Ba2MgPuO6 [Fm-3m]; DFT-r2SCAN; volume per atom 15 Å3/atom
Cs3CoS3 [C2/c]; DFT-r2SCAN; volume per atom 37 Å3/atom
InMo4S8 [F-43m]; DFT-r2SCAN; density 5.11 g/cc; E_hull (compound itself excluded from the hull) 13 meV atom⁻¹; E_coh per atom 4.62 eV per atom
KBeP [P-6m2]; DFT-HSE06; calculated smallest valence-to-conduction band separation at the same k-point 2.07 eV
LiEuSb [P-6m2]; r2SCAN+rVV10; net magnetic moment μ 2.3 μ_B/atom
LiBO2 [P21]; DD-r2SCANH; calculated band gap 9.7 eV [observed: LiBO2 (P21/c): optical gap = 7.56 eV (vacuum-UV transmission cutoff)]
NaMnGe2O6 [C2/c]; DFT-r2SCAN; volume per atom 12 Å3/atom
L12 ZrPt3 [Pm-3m]; DFT-PBE; volume per atom 17 Å3/atom [observed: volume = 15.88 Å³/atom (diffraction)]